Simulation summary

Within PBE, Li2Al (Cmcm) is found to have a volume of 16 Å³/atom.
Within r2SCAN+rVV10, Ba2Cu3O4Cl2 (I4/mmm) is found to have a volume of 19 Å³/atom. As measured, it has a volume of 19.10 Å³/atom (diffraction).
Within r2SCAN+U, CsCoO2 (I-42d) is found to have a volume of 18 Å³/atom.
Within r2SCAN, AgVWO6 (Cm) is found to have a volume of 13 Å³/atom.